Simulation summary

## B2 Fe1 Mn1 (Amm2, orthorhombic)
r²SCAN results
magnetic moment: 1.10 Bohr magnetons per atom
experiment: B2 Fe1 Mn1 (alloy, Pnma): saturation moment per atom = 0.6816 μB (magnetometry)